DFT results

We ran r²SCAN on W3Ni (Pm-3m, cubic) and found that its mean atomic volume is 14.4 A^3/atom.

We ran GGA-PBEsol on Sc2Ti2O7 (Fd-3m, cubic) (remark: doubtful) and found that its mean atomic volume is 10.6 A^3/atom.

When Ba2SrTi3O9 (P4/mmm, tetragonal) (-1% uniaxial strain parallel to [001]) is calculated with GGA-PBE, the mean atomic volume is 12.7 A^3/atom.

We ran EAM (force field) on L10 AuCu (P4/mmm) (-0.5% biaxial strain in the (001) plane) and found that its mean atomic volume is 14.1 A^3/atom. Experiment gives unstrained AuCu (P4/mmm) a volume of 14.39 Å³/atom (diffraction).